How well do first-principles methods describe (NH4)2In2B2P4O16(OH)2 (P-1)?

### Volume
| source | value | notes |
|---|---|---|
| r2SCAN | 9.85 Å³/atom | calculated |
| measured | 9.77 Å³/atom | 293 K, diffraction |